Simulation summary

HfTi$_2$ (P6/mmm), (10$\bar{1}$1) slab
functional: r2SCAN
surface formation energy: 2.00 J/m2

layer of silicon 35 nm thick, doped with 2.6×10²⁰ cm⁻³ phosphorus on a substrate with 5×10¹⁸ cm⁻³ boron and annealed at 1150 °C for 0.0036 s
functional: r²SCAN solubility by mass action in a pair-diffusion simulation
surface active concentration C$_{act}$: 21.6 10¹⁹ cm⁻³

β-MgCl$_2$ (P$\bar{3}$m1)
functional: r²SCAN+rVV10
V/N: 22.1 Å³/atom
expt.: volume 22.68 Å³/atom (diffraction)

LaGaGeO$_5$ (Pbam)
functional: r2SCAN
shallow-donor binding energy in the hydrogenic effective-mass approximation: 33.06 meV
effective donor Bohr radius a$_D$: 15.9 Å
static permittivity ε$_s$ in the screened Coulomb potential of a point charge: 13.6

LiPaO$_3$ (R$\bar{3}$m)
functional: r²SCAN+rVV10
V/N: 12.3 Å³/atom

RbCuTe (P63/mmc)
functional: HSE06
calculated minimum direct band gap: 1.59 eV

hole in MgO under strains of +0.5% and +0.5%
functional: HSE with exact exchange tuned to Koopmans' condition for each design
polaron self-trapping energy: 0.356 eV
polaron hopping barrier: 0.0907 eV
optical depth of the localised level: 1.75 eV
energy remaining after the hole is removed: 0.000 eV

AgAuBe$_{68}$ (P3)
functional: r2SCAN
heat of formation: 0.02 eV/atom

H2N–Si–Si–CH3 dimers
functional: VASP (PBE, half hole)
ΔBE(Si 2p, left atom): 0.69 eV
2p core-level shift (CLS) of the right-hand silicon atom: 0.35 eV

Hg defect in 3.5e17 cm⁻³ doped Ga$_{21}$In$_{15}$N$_{36}$ of thickness 400 nm
functional: VASP (PBE+U)
log₁₀ of the Shockley-Read-Hall (SRH) carrier lifetime: -5.73 s

Ba11Te9Cl4 (R-3m)
functional: the study of doping limits (r²SCAN+rVV10, against HSE06's band edges)
CBM energy minus n-type Fermi-level pinning energy: -1.15 eV

threefold vacancy beside Al in HfO2, 5 nm on 3.6 nm of SiO2
functional: HSE06
E$_{bind}$: 1.31 eV

CsSrBr$_3$ (Pnma)
functional: r²SCAN+rVV10
crystal density: 3.84 g/cc
cohesive energy per atom: 3.72 eV/atom

Y2Ni2I (P-3m1)
functional: r²SCAN+rVV10
heat of formation: -0.68 eV/atom

TlPd$_2$Te$_3$ (R$\bar{3}$m), (0001) slab
functional: r²SCAN+rVV10
ionization potential: 4.82 eV

α-Li$_2$O
functional: r2SCAN
crystal density: 2.08 g/cc
E$_{compound}$ − E$_{competing}$ phases: -734 meV atom⁻¹
cohesive energy per atom: 3.98 eV/atom
expt.: density 2 g/cm³ (293 K), cohesive energy 4.01 eV per atom (heats of formation)

Hg$_2$SeS$_3$O$_{14}$ (Pc)
functional: HSE06+D3
calculated band gap: 4.02 eV

YbPd2Pb (Fm-3m), (110) surface
functional: r²SCAN+rVV10
surface formation energy: 1.10 J/m2

Cd$_2$OBr$_2$ (P$\bar{3}$m1), (0001) slab
functional: r²SCAN+rVV10
ionization potential: 7.02 eV

KBi$_2$Te$_4$ (R$\bar{3}$m), (10$\bar{1}$4) slab
functional: r2SCAN
ionization potential: 4.58 eV

Si(NH)–Si dimer bearing H$_2$N on the left and NH$_2$ on the right (+1% applied strain)
functional: Quantum ESPRESSO (PBE, equivalent core)
ΔBE(Si 2p, left atom): 0.80 eV
2p core-level shift (CLS) of the right-hand silicon atom: 0.48 eV

AlGe$_{14}$VO$_{32}$ (Cmmm)
functional: HSE06
calculated band gap with SOC: 2.48 eV

BiO(NO$_3$) (Pcca)
functional: HSE06
calculated band gap: 4.09 eV

GdPt$_3$ (P6$_3$/mmc)
functional: r2SCAN
maximum local magnetic moment: 7.01 μB
net magnetization: 0.00 T
unsigned degree of spin polarisation at E$_F$: 2 %
energy change from FM to the most stable non-FM ordering: -3 meV per magnetic atom

NaNdTiO4 (P4/nmm)
functional: r2SCAN
hole polaron level above the VBM: 1.24 eV
STH binding energy: 0.44 eV

Au$_3$PO$_4$ (C2/c)
functional: HSE06
calculated band gap: 2.45 eV

PmPdAs (P6$_3$/mmc)
functional: r2SCAN
V/N: 21.1 Å³/atom

Cs$_2$Na$_6$Pd (P$\bar{4}$m2)
functional: r²SCAN+rVV10
V/N: 54.9 Å³/atom

LaCu$_4$Ag (F$\bar{4}$3m)
functional: r2SCAN
net magnetic moment μ: 0.00 Bohr magnetons per atom

Mg$_2$TiTa$_3$O$_{12}$ (Cmm2)
functional: r2SCAN
remark: the magnetic order is undecided
net magnetic moment μ: 0.03 Bohr magnetons per atom

Ge(iPr)Cl2(NMe2), 200 °C
functional: PySCF (B3LYP, small basis)
reaction energy on oxide: -0.36 eV
common logarithm of the selectivity for the oxide surface: 4.16
base-10 logarithm of the exposure in Pa·s needed to coat the hole: 4.77
log10 of the fractional coverage θ on the less reactive surface: -3.68

InTiSeBr$_5$ (P2)
functional: r²SCAN+rVV10
E$_{compound}$ − E$_{competing}$ phases: 40 meV atom⁻¹